rutile GeO2 (space group P42/mnm, No. 136)
functional: revTPSS
mean atomic volume: 9 Å³ per atom
experimental value: volume = 9.22 Å³/atom (diffraction)

tetragonal TaCoBa2O6 (space group P4/mmm, No. 123)
functional: LDA
density of states N(E) averaged over approximately EF ± 0.2 eV: 0.382 states/eV per atom
degree of spin polarisation around EF: -61.48 %
largest on-site spin moment: 1.894 μB

orthorhombic ZnSiO3 (space group Ibam, No. 72)
functional: PBEsol
mean atomic volume: 14 Å³ per atom
experimental value: ZnSiO3 (C2/c): volume = 11.05 Å³/atom (diffraction)

monoclinic NbBiBr8 (space group C2/m, No. 12)
functional: PET-OMat-S+D3(BJ) (machine-learned potential)
B0: 12 GPa

1T-SnSe2, uniaxially strained by +0.75% along [11-20]
functional: revPBE+D3(BJ)
remark: without LO-TO splitting
highest Γ-point phonon frequency: 240 cm-1

orthorhombic Mo2Ta3 (space group Fmmm, No. 69)
functional: SevenNet-l3i5 (machine-learned potential)
B0: 213 GPa

Cd2PI (space group R3m), -1.5% biaxial strain in the (0001) plane
functional: PBE+D3(BJ)
unit cell dimension a: 4.304 angstrom
c-axis lattice parameter: 22.79 angstrom
ρ: 5.215 g/cm³
average nearest-neighbour interatomic distance: 2.592 angstrom
minimum first-shell distance around Cd: 2.450 angstrom
maximum distance from Cd to its first-shell neighbors: 2.490 angstrom

Mo3CrCN3 (space group Pm), at 6 GPa
functional: SCAN
mean atomic volume: 9 Å³ per atom

orthorhombic Cr2SeTe (space group Pmn21, No. 31)
functional: LDA
magnetization M: 0.0 μ_B/atom

rock-salt AgCl (space group Fm-3m), -0.75% uniaxial strain along [110]
functional: PBEsol
remark: without LO-TO splitting
highest Γ-point phonon frequency: 121 cm-1
experimental value: unstrained AgCl (Fm-3m): highest zone-centre phonon = 119 cm⁻¹ (25 K, far-infrared reflection)

orthorhombic NiPtCoAl (space group Pmmm, No. 47)
functional: PBEsol
density of states N(E) averaged over approximately EF ± 0.2 eV: 1.005 states/eV per atom
average electron speed at the Fermi level: 2.323 10⁵ m/s
degree of spin polarisation around EF: -65.13 %
largest on-site spin moment: 1.341 μB

Nb3TaO8 (space group C222), at 4 GPa
functional: PET-OMAD-S (machine-learned potential)
mean atomic volume: 12 Å³ per atom

rhombohedral NbTaLiNaO6 (space group R3, No. 146), -0.75% biaxial strain parallel to (0001)
functional: HSE06@PBE
calculated minimum vertical band gap: 5.120 eV

trigonal Hg2CdSe3 (space group P3m1, No. 156)
functional: PBE0
remark: doubtful: the run may have ended in a false, metastable or unconverged electronic or spin state
calculated bandgap energy: 0.4 eV

orthorhombic AlPtMo3Nb3 (space group Pmm2, No. 25), -2.25% biaxial strain parallel to (100)
functional: r2SCAN
density of states N(E) averaged over approximately EF ± 0.2 eV: 1.052 states/eV per atom

monoclinic NbTaO5 (space group C2/m, No. 12)
functional: PBE
calculated minimum vertical band gap: 1.834 eV

hexagonal Be3BaO4 (space group P-62c, No. 190)
functional: PBE
arithmetic mean of the Voigt and Reuss shear moduli: 76.01 GPa
Young's modulus (Voigt–Reuss–Hill average): 191.4 GPa
elastic stiffness constant C11: 264.0 GPa
elastic stiffness constant C12: 90.46 GPa
elastic stiffness constant C13: 56.30 GPa

galena (PbS) (space group Fm-3m), started as Pmmn
functional: r2SCAN+rVV10
arithmetic mean of the Voigt and Reuss shear moduli: 33.09 GPa
Young's modulus (Voigt–Reuss–Hill average): 84.02 GPa
relative energy (rocksalt phase = 0): -0.44 meV/atom
Poisson's ratio from the Hill-averaged bulk and shear moduli: 0.269
aggregate compressional wave velocity VP: 3.720 km/s
aggregate shear-wave velocity VS: 2.090 km/s
experimental value: shear modulus = 32.6 GPa (galena), Young's modulus = 70.4 GPa (ultrasonic pulse echo), Poisson's ratio = 0.28 (rock salt, ultrasonic sound velocity), longitudinal speed of sound = 3460 m/s, or 3.46 km/s (NaCl type), transverse speed of sound = 1900 m/s, or 1.9 km/s (300 K, ultrasonic pulse-echo)

monoclinic SnZn2GeN4 (space group Pc, No. 7)
functional: GLLB-SC
direction-averaged hole mass mh (harmonic mean): 0.351 m_0

ZnCr2O4 (space group I41/amd)
functional: MACE-MPA-0 (machine-learned potential)
remark: doubtful
mean atomic volume: 11 Å³ per atom
experimental value: ZnCr2O4 (Fd-3m): volume = 10.32 Å³/atom (298 K, diffraction)

δ-AuSn (space group P63/mmc)
functional: r2SCAN
density of states N(E) averaged over approximately EF ± 0.2 eV: 0.314 states/eV per atom
average electron speed at the Fermi level: 12.02 10⁵ m/s

WCrO4 (space group Cmmm), +0.5% uniaxial strain along [001]
functional: RPBE
remark: doubtful
density of states N(E) averaged over approximately EF ± 0.4 eV: 0.187 states/eV per atom

rhombohedral LiNaClBr (space group R3m, No. 160)
functional: PBE
elastic stiffness constant C33: 46.65 GPa
elastic stiffness constant C44: 13.30 GPa
Poisson's ratio from the Hill-averaged bulk and shear moduli: 0.300
aggregate compressional wave velocity VP: 3.806 km/s
aggregate shear-wave velocity VS: 2.033 km/s
Debye temperature (elastic): 241.2 K

CoNi2Fe3 (space group P3m1)
functional: PBEsol
mean atomic volume: 11 Å³ per atom